First-principles data

At the r2SCAN level, InMnO3 (P6_3/mmc, #194) (FM state) shows a mean density of states in a window of roughly ±0.2 eV centred on EF of 0.100 states/eV per atom, a near-EF spin polarization of 99.92 % and a maximum local spin moment of 3.269 Bohr magnetons. When InMnO3 (hexagonal manganite, P63cm) is measured, the ordered moment is 3.25 μB (for Mn, 1.5 K, neutron powder diffraction).
According to PBEsol, BaSrH4 (P4/mmm) has a mh* (harmonic average over directions) of 0.311 m_0, a Hill-averaged shear modulus GH of 21.06 GPa, an E_VRH of 52.29 GPa, an elastic stiffness coefficient c11 of 60.95 GPa and an elastic stiffness coefficient c12 of 17.25 GPa.
At the PBEsol level, Ba3SrTe4 (Pm-3m) (+1% uniaxial strain along [110]) shows a lowest zone-center optical phonon frequency (negative if imaginary) of 39.72 cm⁻¹, an average ε∞ of 6.243 and a polarization-averaged long-wavelength refractive index of 2.499.
At the LDA level, GeSSe (P3m1) (+1% uniaxial strain along [11-20]) shows a computed band-gap energy of 0.00 eV.
According to LDA, Co3Pd (P-6m2, #187) (remark: doubtful: it includes the strain energy of another functional's geometry) has a ΔEf of 0.10 eV per atom.
According to optB86b-vdW, tetragonal BaTiO3 (+1% uniaxial deformation along [100], cell otherwise fixed) has an electron effective mass m* of 0.64 m_0. Experimentally, unstrained BaTiO3 (P4mm) has an electron mass of 6.5 m_e.
According to r2SCAN, ordered In0.75Al0.25N (Pm, #6) (+1% [100] uniaxial strain) has an electron effective mass m* of 0.10 m_0.
According to PBEsol, ordered Ge0.5Sn2.5N4 (F-43m, #216) (-1.5% [001] uniaxial strain) has a volume per atom of 12.6 Å^3/atom.
According to MEAM (force field), MnFe4 (I4/mmm, #139) ((001)-plane biaxial strain: +2%) (remark: doubtful: it relaxed to a cell whose proportions differ from the given one's by over 8%) has a total energy per atom referenced to zero strain of 2.434 meV per atom and an average in-plane normal stress (+ tensile, − compressive) of 1.316 GPa.
According to PBEsol, Ag5NiSn2 (Pmmn) (-0.8% biaxial strain in the (100) plane) has a volume per atom of 17.0 Å^3/atom.
At the PBEsol level, AuCu3-type YIn3 shows a bulk modulus B of 63 GPa.
At the PBE level, Li2Sn2O5 (Ccc2, #37) shows an electron effective mass m* of 0.43 m_0.
According to PBE+SOC, YLuAl2O6 (I-42m, #121) (P = 15 GPa) has a computed Eg^dir of 3.804 eV.
According to PBE+D4, ordered InTe0.5Se0.25S0.25 (P3m1, #156) (P3m1 ordering, 12% unlike pairs) has a computed band-gap energy of 0.17 eV.
At the PBEsol level, CoZnTe2 (P-3m1) shows a lattice parameter a of 4.202 angstrom, a c-axis lattice parameter of 5.135 angstrom, a theoretical density of 8.024 g/cm3, an avg. NN distance rNN of 2.618 angstrom, a shortest Te–neighbor distance in the first coordination shell of 2.667 angstrom and a longest Te–X distance (X = first-shell neighbor) of 2.831 angstrom.
At the PET-OMat-S (machine-learned potential) level, YFeO3 (Pm-3m, #221) shows a lowest zone-center optical phonon frequency (negative if imaginary) of -179.9 cm⁻¹.
According to SCAN, FePd3Cu3Al (P-4m2, #115) has a total magnetic moment per atom of 0.47 μB per atom.
According to HSE06, a sheet of WSSe has a computed Eg^dir of 2.378 eV.
According to PBEsol, Si3CGe2 (P3m1, #156) has a ΔEf of 0.32 eV per atom.
At the LDA level, Ti2Pb3C3Sn2 (R3m) shows a mean density of states in a window of roughly ±0.2 eV centred on EF of 0.725 states/eV per atom and a near-EF spin polarization of 1.92 %.
At the PBE+D4 level, MgZnO2 (P-4m2) (+2% biaxial strain in the (001) plane) shows a total energy per atom referenced to zero strain of 2.383 meV per atom and an average in-plane normal stress (+ tensile, − compressive) of 1.502 GPa.
At the PET-MAD-S 1.6 (machine-learned potential) level, CuZnS2 (P3m1, #156) ((0001)-plane biaxial strain: +3%) shows a volume per atom of 19.1 Å^3/atom.
According to PBE+D3(BJ), Janus SnSSe (P3m1) (+1.5% biaxial strain in the (0001) plane) has a perpendicular strain ε⊥ along the (0001) normal of -1.623 %.
According to PBE, R8 Si ((0001)-plane biaxial strain: +1%) has a total energy per atom referenced to zero strain of 2.125 meV per atom and an average in-plane normal stress (+ tensile, − compressive) of 1.876 GPa.
According to PET-OMat-S (machine-learned potential), EuCd2Sb2 (P-3m1, #164) (P = 6 GPa) has a volume per atom of 27.1 Å^3/atom.
According to r2SCAN, SnSi5C6 (C2, #5) (P = 20 GPa) has a mh* (harmonic average over directions) of 0.551 m_0.
According to PBE+D3, zinc-blende CdSe (F-43m) has a bulk modulus B of 51 GPa. As measured, CdSe (P63mc) has a bulk modulus of 53 GPa.
At the BLYP level, CoAgBi4 (P21/c) shows a mean density of states in a window of roughly ±0.4 eV centred on EF of 0.666 states/eV per atom.
According to PBEsol, O3-LiCoO2 has a computed band-gap energy of 0.97 eV.
At the PBE level, HfZrO4 (Cmmm) (remark: doubtful: it includes the strain energy of another functional's geometry) shows a ΔEf of -3.47 eV per atom.
According to PBEsol, buetschliite (K2CaC2O6) (+4.5% [1-100] uniaxial strain) has a volume per atom of 13.9 Å^3/atom. Experiment gives unstrained K2CaC2O6 (R-3m) a volume of 13.83 Å³/atom (diffraction).
At the PET-OMAD-S (machine-learned potential) level, wurtzite CdTe (remark: without LO-TO splitting) shows a highest-frequency Γ mode without LO–TO splitting of 144 cm⁻¹. In the lab, CdTe (F-43m) shows a highest zone-centre phonon of 141 cm⁻¹ (Raman scattering).